First-principles data

When the (100) surface of MgRuGa (Amm2) (14.7 Å film) is calculated with mBEEF, the DOS within ~0.2 eV of E<sub>F</sub> is 0.398 states/eV per atom.
When HfSn2SiO8 (Immm) is calculated with MACE-MPA-0+D3(BJ) (machine-learned potential), the bulk elastic modulus is 202 GPa.
When monoclinic Pb<sub>4</sub>SnSe<sub>2</sub>Te<sub>3</sub> (Cm) is calculated with PBEsol (remark: doubtful: the gap is so narrow that the bands may be inverted), the hole effective mass (harmonic mean over directions) is 0.086 mₑ.
When the (311) surface of cubic WRh<sub>3</sub> (Pm-3m) (slab thickness = 10.4 Å) is calculated with PBEsol, the DOS within ~0.2 eV of E<sub>F</sub> is 0.890 states/eV per atom.
When tetragonal Na<sub>2</sub>RaSnSe<sub>4</sub> (I-42m) is calculated with PET-MAD-S 1.6 (machine-learned potential), the formation energy per atom is -1.28 eV/atom.
We ran PET-MAD-S 1.6 (machine-learned potential) on neutral interstitial Mg (Mg<sub>i</sub>) in tetragonal Mg<sub>2</sub>Sc<sub>2</sub>Cu (I4/mmm) (25-atom host supercell, chemical potentials taken from the elemental phases) and found that its E<sub>form</sub> is 1.98 eV.
We ran PBEsol on a (11-20)-oriented slab of YCuP (~8 Å thick, indexed on the ordered crystal's axes, outermost Cu replaced by Co) and found that its DOS within ~0.2 eV of E<sub>F</sub> is 0.569 states/eV per atom, its spin polarization near the Fermi level is -18.07 % and its largest local magnetic moment (spin contribution) is 0.198 Bohr magnetons.
When monoclinic Si<sub>6</sub>CSn<sub>3</sub>Ge<sub>2</sub> (C2) is calculated with r2SCAN, the DOS within ~0.4 eV of E<sub>F</sub> is 0.064 states/eV per atom and the ΔH<sub>mix</sub> relative to Si<sub>6</sub>CGe<sub>5</sub> (C2) and Si<sub>6</sub>CSn<sub>5</sub> (C2) is 56.87 meV/atom.
We ran PBEsol on Al substituting for Ge in Ag2In2GeSe6 (Cc) (1 in 4) and found that its energy of substitution is -0.73 eV.
When an As substitutional on In (AsIn) in cubic Pd<sub>3</sub>In (Pm-3m) (1 in every 8 substituted) is calculated with PBEsol, the energy of substitution is 0.77 eV.
We ran r2SCAN on the (0001) surface of rhombohedral Ta<sub>2</sub>Mo<sub>5</sub> (R-3m) (slab thickness = 6.4 Å) and found that its E<sub>surf</sub> is 3.22 J/m².
When the neutral point defect Ge(i) in Ge2Mn2Y (I4/mmm, No. 139) (supercell size: 25 atoms) is calculated with r2SCAN, the DOS within ~0.4 eV of E<sub>F</sub> is 0.506 states/eV per atom, the spin polarization near the Fermi level is -36.48 %, the net spin magnetic moment per cell is 34.47 Bohr magnetons and the largest local magnetic moment (spin contribution) is 3.702 Bohr magnetons.
We ran HSE06 on trigonal Ta<sub>3</sub>VCr<sub>7</sub>Al (P3m1) and found that its DOS within ~0.4 eV of E<sub>F</sub> is 0.496 states/eV per atom.
When substitutional Lu (LuCr) (14-fold site) in delta-elemental chromium (Lu doping level: 6.25%) is calculated with r2SCAN, the unit-cell edge length a is 4.601 Å, the mean distance between the dopant and its 14 nearest neighbours is 2.759 Å and the lattice volume change on a per-atom basis is 6.223 %.
We ran PBEsol on PuSb (Fm-3m) and found that its net magnetic moment μ is 2.51 μB/atom. Experiment gives PuSb (Fm-3m) a saturation moment per atom of 0.34 μB (single crystal, 5 K, SQUID magnetization).
We ran r2SCAN+SOC on the (100) surface of SrPdSb (I41md) (6.7 Å film) (remark: doubtful) and found that its DOS within ~0.2 eV of E<sub>F</sub> is 0.691 states/eV per atom.
When W2TiMoTe8 (Pmm2) is calculated with rev-vdW-DF2, the DOS within ~0.4 eV of E<sub>F</sub> is 0.454 states/eV per atom.
We ran HSE06 on the (100) surface of orthorhombic Sc<sub>3</sub>NiC<sub>4</sub> (Immm) (slab thickness = 3.4 Å) (remark: doubtful: it includes the strain energy of another functional's geometry) and found that its E<sub>surf</sub> is 1.93 J/m².
When a (001)-oriented slab of chromium tetraphosphide (CrP<sub>4</sub>) (approximately 11 Å thick) is calculated with HSE06 (remark: doubtful), the net magnetic moment μ is 0.17 μB/atom.
When the (001) surface of orthorhombic KLiCu<sub>2</sub>Cl<sub>4</sub> (I222) (slab thickness = 16.0 Å) is calculated with LDA, the conduction band minimum below the vacuum level is 3.24 eV.
When a neutral Ir vacancy in IrPdZnSn (I-4m2) (32-atom cell) is calculated with SOGGA11, the DOS within ~0.4 eV of E<sub>F</sub> is 0.395 states/eV per atom.
When Y4CoNi2Ga (Pmm2) is calculated with PBEsol, the average bond length from Ni to its 2 closest atoms is 2.484 Å.
We ran HSE06 on the (11-20) surface of trigonal BaYPt<sub>2</sub>P<sub>2</sub> (P-3m1) (slab thickness = 8.2 Å) and found that its vacuum work function is 3.77 eV.
When the (110) surface of cubic CuAlGe (F-43m) (slab thickness = 10.1 Å) is calculated with TM, the vacuum work function is 4.61 eV.